Calculations on Zn<sub>2</sub>PtSr<sub>3</sub> (space group Pnma, no. 62) with r2SCAN yield a cell volume per atom of 30.6 Å³/atom.
Calculations on Fe<sub>4</sub>Y<sub>3</sub>Ge<sub>4</sub> (space group C2/m, no. 12) with r2SCAN yield a cell volume per atom of 17.8 Å³/atom.
Calculations on C<sub>9</sub>H<sub>7</sub>I<sub>2</sub>Mo (space group P-1, no. 2) with r2SCAN+rVV10 yield a cell volume per atom of 13.1 Å³/atom. When it is measured, the volume is 13.57 Å³/atom (291 K, diffraction).
Calculations on AlMg<sub>14</sub>La (space group P-6m2, no. 187) with r2SCAN yield a cell volume per atom of 23.6 Å³/atom.
With r2SCAN+rVV10, we obtain for K2CdZr3S8 (space group R3m) a cell volume per atom of 27.3 Å³/atom.
With r2SCAN+rVV10, we obtain for Bi<sub>2</sub>Sr<sub>3</sub> (space group R-3, no. 148) a cell volume per atom of 39.7 Å³/atom.
With r2SCAN, we obtain for NbTi<sub>2</sub>Sc (space group P4/mmm, no. 123) a cell volume per atom of 19.4 Å³/atom.
With r2SCAN+rVV10, we obtain for Ca<sub>4</sub>PBr<sub>5</sub> (space group C2/m, no. 12) a cell volume per atom of 29.9 Å³/atom.
With r2SCAN, we obtain for GaZn<sub>3</sub>Sr<sub>3</sub> (space group C2/m, no. 12) a cell volume per atom of 27.9 Å³/atom.
Calculations on FrYbCoSe3 (space group Cmcm) with r2SCAN+rVV10 yield a cell volume per atom of 29.4 Å³/atom.
Calculations on CoFeHf<sub>4</sub>P<sub>2</sub> (space group Pm, no. 6) with r2SCAN yield a cell volume per atom of 16.2 Å³/atom.
With r2SCAN+rVV10, we obtain for MgSbO<sub>2</sub>Br (space group P2<sub>1</sub>/m, no. 11) a cell volume per atom of 17.4 Å³/atom.
With r2SCAN, we obtain for SrCuS2 (space group P4/nmm) a cell volume per atom of 21.1 Å³/atom.
Calculations on Ni<sub>2</sub>CdK<sub>3</sub>F<sub>9</sub> (space group P-3m1, no. 164) with r2SCAN+U yield a cell volume per atom of 14.1 Å³/atom.
With r2SCAN+rVV10, we obtain for In<sub>2</sub>PdBiS<sub>6</sub> (space group P2<sub>1</sub>/m, no. 11) a cell volume per atom of 24.7 Å³/atom.
Calculations on Na3Nd(BO3)2 (space group P21/c) with r2SCAN yield a cell volume per atom of 12.2 Å³/atom. When Na3Nd(BO3)2 (P21/c) is measured, the volume is 12.44 Å³/atom (diffraction).
Calculations on SrCa2YTe4 (space group P2/m) with r2SCAN+rVV10 yield a cell volume per atom of 32.0 Å³/atom.
Calculations on MnAgAu2 (space group P4/mmm) with r2SCAN yield a cell volume per atom of 17.0 Å³/atom.
With r2SCAN, we obtain for YCoRuP2 (space group I-4m2) a cell volume per atom of 14.5 Å³/atom.
Calculations on L21 SnHfRu<sub>2</sub> with r2SCAN yield a cell volume per atom of 16.4 Å³/atom.
Calculations on VDyKCl<sub>6</sub> (space group P-31c, no. 163) with r2SCAN+U+rVV10 yield a cell volume per atom of 28.3 Å³/atom.
With r2SCAN+rVV10, we obtain for OsCu<sub>2</sub>CsCl<sub>8</sub> (space group C2/m, no. 12) a cell volume per atom of 25.9 Å³/atom.
Calculations on Bi<sub>6</sub>Ca<sub>4</sub>O<sub>13</sub> (space group Amm2, no. 38) with r2SCAN yield a cell volume per atom of 16.3 Å³/atom.
Calculations on Sr<sub>3</sub>BaAs<sub>3</sub> (space group P2<sub>1</sub>3, no. 198) with r2SCAN+rVV10 yield a cell volume per atom of 31.1 Å³/atom.
Calculations on TiCrMgS<sub>4</sub> (space group Imma, no. 74) with r2SCAN yield a cell volume per atom of 19.5 Å³/atom.
With r2SCAN+rVV10, we obtain for CaPbGeBr6 (space group P-31c) a cell volume per atom of 32.5 Å³/atom.
Calculations on NbLaGe (space group I4/mmm, no. 139) with r2SCAN yield a cell volume per atom of 23.7 Å³/atom.
With r2SCAN, we obtain for NbNiRuIr (space group Pmmm) a cell volume per atom of 13.8 Å³/atom.
Calculations on Sc6PdAl5 (space group Cmmm) with r2SCAN yield a cell volume per atom of 19.1 Å³/atom.
With r2SCAN+U+rVV10, we obtain for MoAg<sub>2</sub>TlCl<sub>6</sub> (space group R-3, no. 148) a cell volume per atom of 27.0 Å³/atom.
With r2SCAN+rVV10, we obtain for BiPb<sub>3</sub>Pt (space group P4<sub>2</sub>/mnm, no. 136) a cell volume per atom of 27.0 Å³/atom.
Calculations on Rb3Y3PuSe8 (space group R-3m) with r2SCAN+rVV10 yield a cell volume per atom of 32.1 Å³/atom.